compound & theory & volume [A^3/atom] & lab value \\
\hline
L10 TaIr & r2SCAN & 15.8 & TaIr (Pmma): volume = 15.47 Å³/atom (diffraction) \\